r2SCAN run on tetragonal Y4Hf3 [I4/mmm, #139], ε_biax = +3% in the (001) plane finished: volume = 28 Å³ per atom
PBEsol+SOC run on trigonal HfNb3Si2C6 [P3m1, #156] finished: density of states within about 0.4 eV of the Fermi level = 0.409 states/eV per atom
HSE06 run on NpPd2Si2 [I4/mmm], +1.2% biaxial strain in the (110) plane (remark: not the ground state) finished: magnetic moment = 0.8 μB per atom
BLYP run on monoclinic Ni3AgSn2Bi [Cm, #8] (remark: doubtful: it includes the strain energy of another functional's geometry) finished: formation energy = 0.2 eV per atom
rVV10 run on C14H12CoN2O10 [P-1], at 2 GPa finished: volume = 9 Å³ per atom; vs experimental value: C14H12CoN2O10 (P-1) at ambient pressure: volume 9.77 Å³/atom (293 K, diffraction)
PBEsol run on cubic MgMnF6 [Fm-3m, #225], parallel spins finished: magnetic moment = 0.4 μB per atom
HSE06+D3(BJ) run on trigonal SnPt4S7Se3 [P3m1, #156] finished: calculated band gap = 0.3 eV
MACE-MPA-0 (machine-learned potential) run on tetragonal FeRhCu [P4/nmm, #129] finished: formation energy = 0.1 eV per atom
BEEF-vdW run on ZrTaNi2Ge4 [P4mm] finished: density of states within about 0.2 eV of the Fermi level = 0.779 states/eV per atom
PBEsol run on orthorhombic ordered HgS0.2Te0.8 [Imm2, #44], +3% biaxial strain in (010), no Poisson relaxation finished: energy relative to the unstrained cell = 16.89 meV/atom, mean in-plane stress, positive in tension = 2.579 GPa
SevenNet-0 (machine-learned potential) run on monoclinic Ba3Sb2P4 [C2/c, #15] (remark: doubtful: it relaxed to a cell whose proportions differ from the given one's by over 8%) finished: lowest optical phonon at the zone centre (negative if imaginary) = 24.30 cm⁻¹
v2-sregTM run on CrFe5Pd2 [I4/mmm], on the lattice of CrFe5Cu2 (remark: doubtful) finished: magnetic moment = 0.8 μB per atom